Calculated properties

formula; space group; system; expt.; functional; remark; top zone-centre optical mode [cm-1]
Ga2ScZn4Zr; P-6m2; -; -; DFT-PBEsol; without LO-TO splitting; 229
Ni5PTi; P4/mmm; -; -; DFT-HSE06; without LO-TO splitting; 384
BeS3Zn2; P3m1; -; -; DFT-PBEsol; without LO-TO splitting; 589
Hf2SSe5Zr; Cm; biaxially strained by +2% in the (001) plane, cell otherwise fixed; -; HSE06+D3; without LO-TO splitting; 287
BiO2SY; P3m1; -; -; PET-OMAD-S (machine-learned potential); without LO-TO splitting; 439
AlPtTa; F-43m; -; -; PET-OMat-S (machine-learned potential); without LO-TO splitting; 284
V2Al; Cmcm; -; -; HISS; without LO-TO splitting; 396
vanadium disulfide; R3m; -; VS2 (P-3m1): highest zone-centre phonon 390 cm⁻¹ (powder, 5 K, far-infrared absorption in a CsI pellet); r2SCAN+D3(BJ); without LO-TO splitting; 443
CoNi2Sc3; P4/mmm; -; -; DFT-PBEsol; without LO-TO splitting; 287
BaBi2Ca2; P-3m1; -; -; DFT-r2SCAN; without LO-TO splitting; 173
NbSi6TaZr; P2; -; -; PET-OMAD-S (machine-learned potential); without LO-TO splitting; 374
FePtRhV; Pmmm; ε = +1% along [001], all other strain components zero; -; DFT-PBEsol; "doubtful; without LO-TO splitting"; 226
Al2OTi6; Fm-3m; -; -; DFT-PBEsol; without LO-TO splitting; 503
Cu2PtRh; Fm-3m; -; -; MACE-MPA-0 (machine-learned potential); without LO-TO splitting; 205
vanadium diantimonide; I4/mcm; in the FeSb2 lattice; -; DFT-HSE06; without LO-TO splitting; 214
LuRuZn2; I4/mmm; -; -; DFT-PBEsol; without LO-TO splitting; 208
CsCl-type nickel monoaluminide; -; -2% strain applied along the [110] axis; -; EAM (force field); without LO-TO splitting; 333
BiMg2SbSr; P3m1; -; -; DFT-PBEsol; without LO-TO splitting; 233
TaMn4Ru; F-43m; +2% biaxial strain in the (111) plane, other dimensions held; -; DFT-PBEsol; without LO-TO splitting; 277
HfO4Sn; Cmmm; at a pressure of 9 GPa; -; DFT-PBEsol; without LO-TO splitting; 811
molybdenum triboride; R-3m; -; -; DFT-HSE06; without LO-TO splitting; 984
BaLiSi; P6_3/mmc; -; -; PET-OMat-S (machine-learned potential); "doubtful: it relaxed to a cell whose proportions differ from the given one's by over 8%; without LO-TO splitting"; 301
Ba3MgO; Pm-3m; -; -; DFT (LDA); without LO-TO splitting; 155
barium titanate; R-3; -; BaTiO3 (P4mm): highest zone-centre phonon 515 cm⁻¹ (single crystal, Raman); DFT-r2SCAN; without LO-TO splitting; 692